Simulation summary

Ca2MgAg3(10-10) surface in P6_3/mmc, No. 194; r2SCAN; adsorption energy of H2O by r2SCAN -0.99 eV; adsorption energy of NH3 by r2SCAN -0.89 eV; adsorption energy of H2O less that of NH3 by r2SCAN -0.097 eV
Rb6Si10O23 in Amm2, No. 38; HSE06; theoretical band gap 6.27 eV
BaSr7Ti8O24 in Pm-3m, No. 221; r2SCAN; net moment 0.00 μB/atom
BaWO3(310) surface in Pm-3m, No. 221; r2SCAN+rVV10; surface energy 1.52 J/m2
SrCaLaBiO6 in Pc, No. 7; r2SCAN+rVV10; density 6.44 g/cm³; energy above competing phases -26 meV/atom; cohesive energy 5.51 eV/atom
distorted infinite-layer CaFeO2, F interstitial; r2SCAN+U (remark: with the framework broken); binding energy of one added F atom 2.74 eV
V4GaC3 in P6_3/mmc, No. 194, neutral Ga vacancy; r2SCAN; change of the net moment by a vacancy 0.00 μB
In7RhSe20 in P1, No. 1; r2SCAN+rVV10; energy of formation -0.39 eV/atom
NaSr2AlP3 in C2/m, (001) surface; r2SCAN+rVV10; surface energy 0.87 J/m2
La7Co2In3 in Cmmm, No. 65; r2SCAN; net moment 0.00 μB/atom
Sc3Se2S2 in C2/m, (101) surface; r2SCAN+rVV10; work function 3.75 eV
Ni5Pt2(711) surface in Cmmm, No. 65; r2SCAN (remark: on (711), with the saddle 0.21 eV below the gas); barrier to splitting gaseous H2 in r2SCAN 0 eV
Cd4SiSe6 in Cc, No. 9, neutral Se vacancy, Se-rich; r2SCAN+rVV10; defect formation energy 2.16 eV
TaRhP in Pnma, No. 62; r2SCAN+rVV10; elongation of the equilibrium shape 1.08; flatness of the equilibrium shape 1.01; share of the equilibrium shape on its main form of face 39 %; mean surface energy of the equilibrium shape 2.099 J/m²; formation energy of a 5 nm particle -0.644 eV per atom; sphericity of the equilibrium shape 0.94
MgSiO3 (magnesium metasilicate) in Pbcn, No. 60, substitutional Ca on the Mg site; the study of a defect (r2SCAN, against HSE06's band edges, with one trapped carrier's self-interaction removed); defect's formation energy in mid-gap, under the growth that favours it 0.69 eV
Ba4CoNbO8 in Cmmm; r2SCAN; density 6.21 g/cm³; energy above competing phases -12 meV/atom; cohesive energy 5.78 eV/atom
BaAg6Sn2(103) surface in P4/mmm, No. 123; r2SCAN+rVV10; surface energy 0.93 J/m2
NiPdTe in P4/nmm, No. 129; r2SCAN; density 9.59 g/cm³; energy above competing phases 100 meV/atom; cohesive energy 3.84 eV/atom; states at Fermi level 0.73 per eV per atom
Zr5TaN6(10-1) surface in C2/m, No. 12; r2SCAN; work function 2.31 eV
FeNbTe3 in P21/m; r2SCAN+rVV10; density 6.59 g/cm³; energy above competing phases 6 meV/atom; cohesive energy 4.20 eV/atom; states at Fermi level 0.19 per eV per atom
CrSi (chromium monosilicide) in P2_13, No. 198; r2SCAN; volume 12.3 Å³/atom; vs observed: volume 12.33 Å³/atom (diffraction)
Cu2SnSeS2 in Cmc21; HSE06; theoretical least direct gap 0.60 eV
SrAcCrO4 in I4mm, No. 107; r2SCAN; energy of formation -3.13 eV/atom
Y4TeS2(10-17) surface in R-3m, No. 166; r2SCAN (remark: on (10−17), next to Y); energy of H2's fragments side by side in r2SCAN -2.09 eV
V5O9 in P1; r2SCAN+U; largest atomic moment 1.39 μB; magnetisation 0.58 T; lead of parallel spins over the best other order 11 meV per magnetic atom
Ti3MoIr2 in Cmmm, (010) surface; the study of adsorption in HSE06+D4 (starting from r2SCAN's structures); adsorption energy of H by HSE06+D4 -1.14 eV
ScInO3 in Ibca; r2SCAN; energy of formation -2.83 eV/atom
HfZr2N3 in P-3m1, No. 164, dilute solid solution of niobium; r2SCAN; heat of solution of Nb -1.30 eV; heat of solution of Nb at saturation 0.17 eV; change of volume by one atom of Nb -1.6 Å³
Ba2Ca(BO3)2 in C2/m, No. 12; r2SCAN; volume 13.8 Å³/atom; vs observed: volume 13.76 Å³/atom (diffraction)
Hf6CN5 in C2/m, No. 12, dilute solid solution of lead; r2SCAN; heat of solution of Pb 5.16 eV; heat of solution of Pb at saturation 5.16 eV; change of volume by one atom of Pb 10.4 Å³
Al2GeTe in Pmc2_1, No. 26; r2SCAN+rVV10; mean surface energy of the equilibrium shape 0.627 J/m²; share of the equilibrium shape on its main form of face 40 %; flatness of the equilibrium shape 1.77; formation energy of a 5 nm particle -0.092 eV per atom
IrCuBe2 in Fm-3m, No. 225; r2SCAN; shear modulus 79 GPa; Young's modulus 211 GPa